Calculated properties

At the PBEsol level, CsTlTcFCl5 in Imm2 shows a density of states within about 0.4 eV of the Fermi energy of 0.877 states/eV per atom.
At the vdW-DF2 level, Ir3Pd5 in P4/mmm shows a heat of formation of 0.1 eV/atom.
At the PBEsol level, Co in P4_132 shows a magnetization M of 1.6 Bohr magnetons per atom. Experiment gives Co (P63/mmc) a saturation moment per atom of 1.715 μB (single crystal, Magnetic balance from -183 degC up).
At the r²SCAN+SOC level, BaRh3Sn2 in P6/mmm shows a heat of formation of -0.6 eV/atom.